First-principles data

theta-aluminum(III) oxide (space group C2/m, No. 12), -1% biaxial strain in the (001) plane | SevenNet-0+D3(BJ) (machine-learned potential) | atomic volume 9.3 Å³/atom [observed: unstrained Al2O3 (C2/m): volume = 9.37 Å³/atom (diffraction)]
rhombohedral Li₂TaNbO₆ (space group R-3, No. 148) | DFT-PBE | atomic volume 10.9 Å³/atom